r²SCAN+rVV10 run on Cs₂MnSnTe₄ (011) surface (Fddd), top layer Cs, then Te, from the bulk band edges finished: E_vac − E_VBM = 4.05 eV
r²SCAN+U run on α-MnMoO4-type chromium vanadate (001) surface, top layer 2 O, then Cr (out of CrO) and 2 O, from the bulk band edges finished: E_vac − E_VBM = 7.32 eV
hybrid DFT (HSE06) run on Na₃NbS₄ (010) surface (Fdd2), top layer S, then NaS₃, from the bulk band edges finished: E_vac − E_VBM = 6.91 eV
DFT (r2SCAN) run on Sr₂Ca(BO₃)₂ (11-2) surface (C2/m), top layer O, then SrO, from the bulk band edges finished: E_vac − E_VBM = 4.91 eV
hybrid DFT (HSE06) run on NiSnF₆ (10-11) surface (R-3), top layer a half layer of Ni, then F, from the bulk band edges finished: E_vac − E_VBM = 10.04 eV
r²SCAN+rVV10 run on Ti₃Sn₅S₁₂ (10-1) surface (Pm), top layer Sn, then S, 2 S and Sn, from the bulk band edges finished: E_vac − E_VBM = 4.63 eV
r²SCAN+U run on post-perovskite ferric oxide (001) surface (Cmcm), top layer a half layer of FeO, then O, from the bulk band edges finished: E_vac − E_VBM = 6.27 eV [experimental value: Fe2O3 (hematite (alpha, corundum type), R-3c): ionisation energy 6.6 eV (film, photoelectron spectroscopy)]
DFT (r2SCAN) run on plutonium oxyfluoride (001) surface (P4/nmm), top layer F, then Pu, from the bulk band edges finished: E_vac − E_VBM = 4.10 eV
hybrid DFT (HSE06) run on Ca₄Ti₃O₁₀ (001) surface (Pbca), top layer O, then Ca, from the bulk band edges finished: E_vac − E_VBM = 5.24 eV
hybrid DFT (HSE06) run on ordered Hg₀.₇₅Cd₀.₂₅S (101) surface (I-42m), top layer a half layer of Hg, then S, Hg, S and Cd, from the bulk band edges finished: E_vac − E_VBM = 6.61 eV
hybrid DFT (HSE06) run on Cu₄ZnFeGe₂S₈ (102) surface (Amm2), top layer ZnGeS₂, then Cu₂S₂, from the bulk band edges finished: E_vac − E_VBM = 5.85 eV
DFT (r2SCAN) run on MgZn₂S₃ (110) surface (Cmc2₁), top layer MgZnS₂, then MgZnS₂, from the bulk band edges finished: E_vac − E_VBM = 6.36 eV
DFT (r2SCAN) run on rubidium tetrafluoroaluminate (101) surface (P4/mbm), top layer a half layer of F, then a half layer of F, RbAl, 2 F, 2 F and RbAl, from the bulk band edges finished: E_vac − E_VBM = 9.06 eV
hybrid DFT (HSE06) run on Zn₂Ge₃O₈ (100) surface (P4₃32), top layer a half layer of Zn, then Ge₃O₈, 2 Zn, Ge₃O₈, 2 Zn, Ge₃O₈ and 2 Zn, from the bulk band edges finished: E_vac − E_VBM = 8.81 eV
hybrid DFT (HSE06) run on ordered Mg₀.₅Hg₀.₅S (10-14) surface (R3m), top layer a half layer of MgHg, then S, from the bulk band edges finished: E_vac − E_VBM = 6.85 eV
DFT (r2SCAN) run on Ag2BeSnS4 (I-42m), (103) surface, ending in Ag over S, from the bulk band edges finished: E_vac − E_VBM = 5.59 eV